{"formula": "MoTaS2Se2", "sg": "P-6m2", "case": "Se_Ta⁰, 24-atom cell, from the pure elements", "xc": "PET-OMAD-S (machine-learned potential)", "remark": "doubtful: it includes the strain energy of another functional's geometry", "formation energy E_f [eV]": 4.85}
{"formula": "NbTa5C6", "sg": "C2/m", "xc": "PET-OMAD-S (machine-learned potential)", "V/N [Å³/atom]": 11.0}
{"formula": "Ti5HfN6", "sg": "C2/m", "case": "V_Ti⁰ (site 2 of 3), 24-atom cell", "xc": "DFT (PBEsol)", "density of states N(E) averaged over approximately E_F ± 0.4 eV [states/eV per atom]": 0.343}
{"formula": "Al5CuAg4", "sg": "P-6m2", "case": "Cd_Ag (site 1 of 2), 25% Cd", "xc": "DFT-LDA", "density of states N(E) averaged over approximately E_F ± 0.4 eV [states/eV per atom]": 0.298}
{"formula": "ordered CsPbI0.5Cl1.5Br", "sg": "Fmmm", "xc": "SevenNet-0 (machine-learned potential)", "remark": "doubtful: the cell and its end members may not have kept one structure", "alloy formation enthalpy from the P4/mmm parent compounds CsPbCl2Br and CsPbI2Br [meV/atom]": 3.591}
{"formula": "L12 Al3Sc", "xc": "r2SCAN meta-GGA", "a [Å]": 4.086, "measured": "a = 4.103 Å (L12 ordered cubic, 300 K)"}
{"formula": "O3-type CrNaS2", "case": "(11-20) face, 3.5 Å film", "xc": "r2SCAN+rVV10", "calculated E_gap [eV]": 0.00}
{"formula": "3C-SiC", "sg": "F-43m", "case": "(110) surface, 9.3 Å film, hydrogen-capped", "xc": "PBEsol+D3", "calculated E_gap [eV]": 1.92, "measured": "bulk SiC (3C, F-43m): band gap = 2.36 eV (300 K)"}
{"formula": "HgSnCO", "sg": "R3m", "case": "(11-20) surface, 3.6 Å film", "xc": "WC", "calculated E_gap [eV]": 0.83}
{"formula": "ordered Ge1.5Si1.5N4", "sg": "R3", "case": "Se_N (next to 3 Si), 1 in 16", "xc": "r2SCAN meta-GGA", "remark": "doubtful: it includes the strain energy of another functional's geometry", "substitutional energy [eV]": 4.97}
{"formula": "MnMg3O4", "sg": "C2/m", "case": "Al_Mn, 1 in 6", "xc": "r2SCAN meta-GGA", "remark": "doubtful: the moment doesn't fit the electron count, so bands are partly filled on this k-mesh", "total spin magnetic moment of the cell [μB]": 5.086, "largest on-site spin moment [μB]": 4.105}
{"formula": "Zr2CS MAX phase", "sg": "P63/mmc", "case": "(11-20) surface, 6.8 Å film", "xc": "r2SCAN meta-GGA", "density of states N(E) averaged over approximately E_F ± 0.2 eV [states/eV per atom]": 0.502}
{"formula": "ScGe2SbS5", "sg": "P3m1", "case": "free-standing 2D crystal, 2 layers", "xc": "r2SCAN+rVV10", "remark": "doubtful", "E_vac − E_F [eV]": 4.21}
{"formula": "GaSrSiH", "sg": "P3m1", "case": "(11-20) face, 6.3 Å film", "xc": "DFT (PBE)", "ionisation energy [eV]": 3.99}
{"formula": "AuSn2", "sg": "I4/mmm", "xc": "DFT (PBEsol)", "heat of formation [eV per atom]": -0.10, "measured": "AuSn2 (ε, Pbca): formation enthalpy = -42.43 kJ/mol, or -0.1466 eV/atom (273 K)"}
{"formula": "FeB-type HfSi", "sg": "Pnma", "case": "(010) surface, 7.5 Å film", "xc": "DFT (PBEsol)", "E_vac − E_F [eV]": 3.67}